Task: estimate the rVV10 result for In2S3Se3Y2 [Cm, #8].
Answer: compression modulus 38 GPa

Task: estimate the vdW-DF3-opt1 result for AuSnSrZn2 [I4mm, #107].
Answer: near-Fermi-level density of states (DOS, window half-width ≈ 0.2 eV) 0.368 states/eV per atom

Q: What does DFT-r2SCAN give for CNNb2Ta2 [Imm2, #44] (using the Ta2Mo2CN cell parameters)?
A: The mean nearest-neighbour distance is 2.090 angstrom and the avg. NN distance at the Nb site (3 neighbors) is 2.152 angstrom.

Q: What does DFT-HSE06 give for BeS5Zn4 [I-4m2, #119]?
A: The compression modulus is 79 GPa.

When ZnSe (F-43m) is measured, the volume is 22.55 Å³/atom (diffraction).
Q: What does DFT (LDA) give for zinc selenide [P63/mmc, #194]?
A: The atomic volume is 17.9 Å³ per atom.

Q: What does DFT (LDA) give for S4VY [P-1, #2] (under 3 GPa)?
A: The calculated energy band gap is 0.93 eV.

Q: What does rVV10 give for ClSTl3 [C2/m, #12]?
A: The atomic volume is 31.2 Å³ per atom.

Q: What does DFT-HSE06 give for CoGeSn [F-43m, #216]?
A: The near-Fermi-level density of states (DOS, window half-width ≈ 0.4 eV) is 0.465 states/eV per atom, the maximum zone-centre vibrational frequency of the computational cell is 220.2 cm-1 and the mixing energy relative to CoSn2 and CoGe2 in the Fm-3m structure is 55.65 meV atom⁻¹.

Task: estimate the DFT-r2SCAN result for Al4CoPt2 [R-3m, #166] ((0001) in-plane biaxial strain of +1.2%).
Answer: lowest optical-branch frequency at the BZ center (negative for an imaginary mode) 80.51 cm-1

Task: estimate the PET-OMat-S (machine-learned potential) result for Cu2P [Fm-3m, #225].
Answer: GH 50.61 GPa, modulus of elasticity (Hill average) 132.4 GPa, single-crystal elastic constant C11 169.8 GPa, single-crystal elastic constant C12 87.74 GPa, single-crystal elastic constant C44 58.24 GPa and polycrystalline Poisson's ratio ν (Hill average) 0.308

Task: estimate the MACE-MPA-0 (machine-learned potential) result for Mg2CdZn3O6 [P3m1].
Answer: compression modulus 157 GPa

Q: What does DFT-PBEsol give for MgYNi4 [F-43m]?
A: The atomic volume is 13.7 Å³ per atom.

Q: What does PET-MAD-S 1.6 (machine-learned potential) give for BaBr6CdSr [Imm2, #44]?
A: The ΔHf is -2.02 eV atom⁻¹.

Task: estimate the DFT-r2SCAN result for AlCdSbSe [R3m, #160] (using the CdAlSbS cell parameters).
Answer: lowest optical-branch frequency at the BZ center (negative for an imaginary mode) 38.71 cm-1

Q: What does GFN1-xTB (tight binding) give for As2Ga4PSb [I-4, #82]?
A: The lowest optical-branch frequency at the BZ center (negative for an imaginary mode) is 55.39 cm-1.

Task: estimate the SG4 result for ScAlSi [P-62m].
Answer: atomic volume 16.8 Å³ per atom

Task: estimate the DFT-HSE06 result for Sb3AlAs4 [P3m1] (on the lattice of In3AlAs4).
Answer: lowest optical-branch frequency at the BZ center (negative for an imaginary mode) -45.01 cm-1

Task: estimate the DFT-HSE06 result for Al5As2Sb3 [R-3m, #166] ((11-20) in-plane biaxial strain of -1%).
Answer: atomic volume 20.9 Å³ per atom

Task: estimate the DFT-PBEsol result for N2NbTa [Pmc21, #26] (remark: without LO-TO splitting).
Answer: top zone-centre optical mode 629 cm-1

Task: estimate the SevenNet-l3i5 (machine-learned potential) result for Cl2F2PbRb2 [I4/mmm, #139].
Answer: atomic volume 29.3 Å³ per atom

Task: estimate the DFT-PBEsol result for HfMoN4Ti2 [Pmm2, #25].
Answer: ΘD (elastic) 660.2 K

Q: What does AM05 give for C15 NbCr2 [Fd-3m] (+1.5% biaxial strain in the (001) plane)?
A: The calculated energy band gap is 0.00 eV.

Q: What does DFT-HSE06 give for In3Zr [I4/mmm, #139]?
A: The calculated energy band gap is 0.00 eV.

Q: What does vdW-DF3-opt2 give for CGe4Si [P3m1, #156]?
A: The atomic volume is 18.9 Å³ per atom.

Task: estimate the DFT-r2SCAN result for AlAs4Ga2In [P-42m, #111].
Answer: atomic volume 24.2 Å³ per atom

Task: estimate the r2SCAN+rVV10 result for AlHO3Sr2 [I4mm, #107] (under 3 GPa).
Answer: atomic volume 12.5 Å³ per atom

Task: estimate the DFT-r2SCAN result for CNNbV [P4/nmm, #129].
Answer: near-Fermi-level density of states (DOS, window half-width ≈ 0.2 eV) 0.593 states/eV per atom

Q: What does HSE06+BSE give for chalcopyrite BeSiN2 [I-42d] (+1.5% biaxial strain in the (100) plane)?
A: The BSE refractive index at 589 nm is 2.184.

Task: estimate the DFT-r2SCAN result for hafnon (hafnium silicate) (under 10 GPa).
Answer: volumetric change -3.705 %

Q: What does SevenNet-0 (machine-learned potential) give for LiTcF6 [Fm-3m]?
A: The vL (polycrystal) is 3.483 km/s, the speed of sound (shear waves, polycrystal) is 1.426 km/s and the ΘD (elastic) is 194.0 K.

Task: estimate the DFT-HSE06 result for ScGaN2 [Cm] (-1% uniaxial strain along [010]) (remark: without LO-TO splitting).
Answer: top zone-centre optical mode 714 cm-1

In experiments on unstrained PbS0.5Se0.5 (alloy, Fm-3m), the band gap is 0.33 eV (300 K).
Q: What does DFT-HSE06 give for Pb2SSe [C2/m] (-2% biaxial strain in the (001) plane)?
A: The calculated energy band gap is 0.45 eV.